Compound & Symmetry & Case & observed & Method & Remark & Result \\
\hline
NaAuAl2Se4 & I-4 & - & - & DFT-HSE06 & doubtful: it includes the strain energy of another functional's geometry & energy of mixing from NaAlSe2 and AuAlSe2 in the I-42d structure 14.14 meV/atom \\
EuAgSeF & P4/nmm & +3% uniaxial strain along [110], other dimensions held & - & DFT-r2SCAN & without LO-TO splitting & top optical phonon 274 cm-1 \\
Ta2NbC3 & Immm & - & - & MACE-MPA-0 (machine-learned potential) & - & volume 11.3 Å³/atom \\
GaB₂NSb₂ & P3m1 & - & - & PET-MAD-S 1.6 (machine-learned potential) & - & energy of formation 0.12 eV/atom \\
ordered Sn₀.₇₅Ge₀.₂₅Se₂ & C2 & - & - & WC & - & energy of formation -0.26 eV/atom \\
rock-salt CaSe & Fm3̄m & - & band gap 3.85 eV (NaCl structure, 2 K, indirect, X-Gamma) & TPSSh & - & computed band gap 2.79 eV \\
AlGa₄As₃Sb₂ & R3m & (101̄0) in-plane biaxial strain of +2.4% & - & DFT-HSE06 & - & volume 26.2 Å³/atom \\
Ga4Al2P3As3 & P-4m2 & +3% uniaxial strain along [100] & - & DFT-PBEsol & without LO-TO splitting & top optical phonon 420 cm-1 \\
NbSi₄C₅ & I4̄ & - & - & GFN1-xTB (tight binding) & - & density of states within about 0.2 eV of the Fermi level 0.987 states/eV per atom; shear modulus (Hill average) 85.16 GPa; Young's modulus (Hill average) 221.0 GPa; elastic constant C11 272.6 GPa; elastic constant C12 126.9 GPa; elastic constant C13 145.5 GPa \\
SnInNb & Cmcm & - & - & DFT (LDA) & - & density of states within about 0.2 eV of the Fermi level 0.401 states/eV per atom \\
PbZn3Se2STe & Cm & on the lattice of CdZn3Se2STe & - & TPSSh & - & computed band gap 1.00 eV \\
AlScSr₂O₆ & Fm3̄m & - & - & DFT-HSE06 & - & computed band gap 0.00 eV \\
Ca2LuWO6 & C2/m & - & - & DFT-PBEsol & - & lowest optical phonon at the zone centre (negative if imaginary) 93.50 cm⁻¹ \\
Bi₂K₂O₅ & P1 & - & - & MACE-MPA-0 (machine-learned potential) & - & shear modulus (Hill average) 13.51 GPa; Young's modulus (Hill average) 34.03 GPa; highest zone-centre vibration of the computed cell 561.7 cm⁻¹; Poisson's ratio (Hill average) 0.260; longitudinal speed of sound in a polycrystal 2.871 km/s; transverse speed of sound in a polycrystal 1.636 km/s \\
KHS & P2₁/m & (001) in-plane biaxial strain of +1.2% & - & DFT-HSE06 & - & computed smallest direct gap 4.330 eV \\
zinc-blende CdS & F-43m & - & CdS (P63mc): thermal conductivity 20 W/(m K) (283 K, handbook value) & DFT-r2SCAN & - & mean lattice thermal conductivity at 300 K 16.17 W/(m K); mean lattice thermal conductivity at 300 K with a single isotope of each element 17.10 W/(m K) \\